First-principles data

HLE17 predicts that a neutral lead antisite on the sulfur site (PbS) in MgPb2S2Se [P-3m1] (24-atom cell) has a computed widest gap near the Fermi level of 0.222 eV and a computed gap between filled and empty levels of 0.000 eV.

DFT-HSE06 predicts that a substitutional antimony impurity at the sulfur site (SbS) (4-fold site) in AgBS2 [R3c] (1 in 12) has a computed widest gap near the Fermi level of 1.642 eV and a computed gap between filled and empty levels of 0.000 eV.

DFT-HSE06 predicts that a substitutional nickel impurity at the indium site (NiIn) in indium nitride [F-43m] (1 in 16) has a computed widest gap near the Fermi level of 0.621 eV, a computed gap between filled and empty levels of 0.621 eV, a net spin moment of the cell of 3 μB and a largest spin moment on one atom of 1.879 μB. In experiments on undoped InN (zincblende, F-43m), the band gap is 0.61 eV (direct).

RS-DDH predicts that K substituting for Na (site 1 of 2) in Na4AgI5 [R-3m] (1 in 16) has a computed widest gap near the Fermi level of 4.590 eV and a computed gap between filled and empty levels of 4.590 eV.

r2SCAN+rVV10 predicts that MgMn2Cl6 [C2/m] (remark: not the ground state) has a computed widest gap near the Fermi level of 2.891 eV and a computed gap between filled and empty levels of 2.891 eV.

DFT-HSE06 gives cesium nickel fluoride [R3m] a computed widest gap near the Fermi level of 6.152 eV, a computed gap between filled and empty levels of 6.152 eV and a largest spin moment on one atom of 1.780 μB. In experiments on CsNiF3 (P63/mmc), the ordered moment is 2.26 μB (for Ni, neutron diffraction).

DFT-HSE06 gives La3MnGaS7 [P63] (remark: not the ground state) a computed widest gap near the Fermi level of 2.725 eV, a computed gap between filled and empty levels of 2.725 eV and a largest spin moment on one atom of 4.446 μB.

DD-r2SCANH predicts that a substitutional tellurium impurity at the selenium site (TeSe) (site 1 of 5) in Sn3GeS3Se5 [Pm] (1 in 10) has a computed widest gap near the Fermi level of 0.798 eV and a computed gap between filled and empty levels of 0.798 eV.

DFT-r2SCAN gives V substituting for Mo in ZrMo2O8 [C2/c] (1 in 8) a computed widest gap near the Fermi level of 2.367 eV and a computed gap between filled and empty levels of 0.799 eV.

optPBE-vdW predicts that a substitutional tellurium impurity at the sulfur site (TeS) in alpha-yttrium fluorosulfide (1 in 8) has a computed widest gap near the Fermi level of 1.163 eV and a computed gap between filled and empty levels of 1.163 eV.

DFT-HSE06 gives Al8PAs5Sb2 [Cm] a computed widest gap near the Fermi level of 1.513 eV and a computed gap between filled and empty levels of 1.513 eV.

DFT-PBEsol predicts that a substitutional platinum impurity at the nickel site (PtNi) in a sheet of nickel disulfide (1 in 8) has a computed widest gap near the Fermi level of 0.849 eV and a computed gap between filled and empty levels of 0.849 eV.

revM06 predicts that a substitutional strontium impurity at the lutetium site (Sr_{Lu}) in scheelite-type lutetium orthovanadate (1 in 4) (remark: doubtful: the moment doesn't fit the electron count, so bands are partly filled on this k-mesh) has a computed widest gap near the Fermi level of 4.152 eV, a computed gap between filled and empty levels of 0.000 eV, a net spin moment of the cell of 0.747 μB and a largest spin moment on one atom of 0.252 μB. Measurements on LuVO4 (I41/amd) find an optical gap of 3.76 eV (at an unstated temperature, by optical absorption, on a single crystal).

HSEsol gives double perovskite Sr2AlTaO6 [Fm-3m] a computed widest gap near the Fermi level of 5.248 eV and a computed gap between filled and empty levels of 5.248 eV.

DFT-HSE06 gives a substitutional antimony impurity at the tin site (SbSn) in SnGeBi2Se5 [Cm] (1 in 4) (remark: doubtful: the k-mesh, or the interpolation on it, may be too coarse) a computed widest gap near the Fermi level of 0.626 eV.

CAM-B3LYP predicts that a substitutional beryllium impurity at the tellurium site (BeTe) in γ-tellurium dioxide (1 in 8) has a computed widest gap near the Fermi level of 7.298 eV and a computed gap between filled and empty levels of 7.298 eV. As measured, undoped TeO2 (P41212) has an optical gap of 3.5 eV.

DD-r2SCANH predicts that B7P2As3Sb2 [R3m] has a computed widest gap near the Fermi level of 1.079 eV and a computed gap between filled and empty levels of 1.079 eV.

DFT-HSE06 gives a substitutional oxygen impurity at the sulfur site (OS) in Zn4SSe2Te [R3m] (1 in 4) a computed widest gap near the Fermi level of 0.596 eV and a computed gap between filled and empty levels of 0.596 eV.

DFT-HSE06 gives a neutral arsenic antisite on the phosphorus site (AsP) (site 3 of 4) in InGa7P7As [Cm] (32-atom cell) a computed widest gap near the Fermi level of 2.048 eV and a computed gap between filled and empty levels of 2.048 eV.

HSEsol gives a substitutional arsenic impurity at the antimony site (AsSb) (next to 1 Ga and 3 In) in In3Ga2AlSb6 [Pm] (1 in 12) a computed widest gap near the Fermi level of 0.569 eV and a computed gap between filled and empty levels of 0.569 eV.

r2SCAN+D3(BJ)-ATM gives a neutral tellurium antisite on the sulfur site (TeS) in CdZn2STe2 [P3m1] (24-atom cell) a computed widest gap near the Fermi level of 1.382 eV and a computed gap between filled and empty levels of 1.382 eV.

r2SCAN+rVV10 gives a substitutional palladium impurity at the calcium site (PdCa) (10-fold site) in Ca3SiO [Imma] (1 in 18) a computed widest gap near the Fermi level of 0.345 eV and a computed gap between filled and empty levels of 0.000 eV. When undoped Ca3SiO (Imma) is measured, the band gap is 0.87 eV (powder, diffuse reflectance).

DD-RSH-CAM predicts that a substitutional sodium impurity at the cadmium site (NaCd) (site 2 of 3) in ScCd3InO6 [R3m] (1 in 12) (remark: doubtful: the run may have ended in a false, metastable or unconverged electronic or spin state) has a computed widest gap near the Fermi level of 2.061 eV, a computed gap between filled and empty levels of 0.000 eV, a net spin moment of the cell of 0.000 μB and a largest spin moment on one atom of 0.153 μB.

r2SCAN+rVV10 gives a neutral Co-on-B antisite in TlCoB2O6 [R-3] (30-atom cell) a computed widest gap near the Fermi level of 1.328 eV and a computed gap between filled and empty levels of 1.328 eV.